Simulation summary

MoO₂F (P4/mmm); r2SCAN+rVV10; atomic volume: 14.3 Å³/atom
Fe₁₁MnB₂₄ (Pm); DFT (r2SCAN); atomic volume: 7.1 Å³/atom
ReCr₂O₆ (P4₂/mnm); r2SCAN+U; atomic volume: 10.3 Å³/atom [measured: volume 10.22 Å³/atom (diffraction)]
Y2GeTe4 (P4/mmm); r2SCAN+rVV10; atomic volume: 32.6 Å³/atom
SnGd₂O₅ (Cm); r2SCAN+rVV10; atomic volume: 13.6 Å³/atom
Be₆MgC₂N₂ (R3̄m); DFT (r2SCAN); atomic volume: 7.1 Å³/atom
LiCsGe₂ (Fd3̄m); DFT (r2SCAN); atomic volume: 31.4 Å³/atom
Rh₄Co₃FeSi₄ (Pm); DFT-PBEsol; atomic volume: 11.7 Å³/atom
RuNb₂MgSe₆ (Pmn2₁); r2SCAN+rVV10; atomic volume: 19.9 Å³/atom
Al₂CoSe₄ (I4̄2m); r2SCAN+rVV10; atomic volume: 23.4 Å³/atom
SrSc2IrO6 (Pmc21); DFT (r2SCAN); atomic volume: 12.5 Å³/atom
GaNiMn (I4mm); DFT (r2SCAN); atomic volume: 13.1 Å³/atom